First-principles data

With DFT (PBEsol), we obtain for K<sub>6</sub>SiTe in Pmmm a calculated density of 1.497 g/cm³, an average nearest-neighbor distance ⟨d<sub>NN</sub>⟩ of 3.353 Å, a lattice parameter a of 6.176 Å, a b-axis length of 6.653 Å, a lattice parameter c of 10.53 Å and a mean first-shell distance ⟨R⟩ for the K site of 3.509 Å.

With DFT (r2SCAN), we obtain for CsLiTa2O6 in Pmm2 (remark: doubtful) an electron effective mass of 0.66 mₑ.

With PET-OMat-S (machine-learned potential), we obtain for BaSr<sub>2</sub>Sb<sub>2</sub> in Cmc2<sub>1</sub> a lowest zone-center optical phonon frequency (negative if imaginary) of 38.67 cm-1.

Calculations on ordered CdSe<sub>0.5</sub>Te<sub>0.5</sub> in R3m (+2% (0001) biaxial strain) with revPBE+D3(BJ) yield a volume of 32 A^3/atom.

With PET-MAD-S 1.6 (machine-learned potential), we obtain for ordered ScIn<sub>0.5</sub>Ga<sub>0.5</sub>O<sub>3</sub> in P-3m1 (+1.5% strain applied along the [11-20] axis) an energy relative to the unstrained structure of 0.483 meV per atom and a longitudinal stress in uniaxial tension (+) or compression (−) of 0.768 GPa.

Calculations on Ir2Pd in I4/mmm with PET-OMat-S (machine-learned potential) yield a lowest zone-center optical phonon frequency (negative if imaginary) of 119.1 cm-1.

Calculations on YAlO3 in R-3c (+1% uniaxial strain along [0001]) with DFT (PBE) yield a volume of 10 A^3/atom. Measurements on unstrained YAlO3 (P63/mmc) find a volume of 12.34 Å³/atom (diffraction).

Calculations on a two-dimensional structure of VSnSe<sub>4</sub> (using the TaSnSe<sub>4</sub> cell parameters) with DFT (PBE) yield a computed bandgap energy of 0.0 eV.

With PET-MAD-S 1.6 (machine-learned potential), we obtain for rh-In<sub>2</sub>O<sub>3</sub> a lowest zone-center optical phonon frequency (negative if imaginary) of 131.1 cm-1.

With DFT (PBEsol), we obtain for ordered Na<sub>0.5</sub>Li<sub>0.5</sub>GeTaO<sub>5</sub> in C2 (external pressure of 8 GPa) a computed lowest direct band-gap energy E<sub>dir</sub> of 3.535 eV.

Calculations on 3R-WS<sub>2</sub> (external pressure of 0.5 GPa) with PBE+D3(BJ) (remark: without LO-TO splitting) yield an ω<sub>max</sub>(Γ) of 434 cm-1. As measured, WS2 (P63/mmc) at ambient pressure has a highest zone-centre phonon of 438.3 cm⁻¹ (powder, 300 K, infrared reflectance).

Calculations on LiF in F-43m (external pressure of 6 GPa) with PBE+D4 yield a computed bandgap energy of 8.1 eV. Experiment gives LiF (Fm-3m) at ambient pressure an optical gap of 12.6 eV (lowest exciton).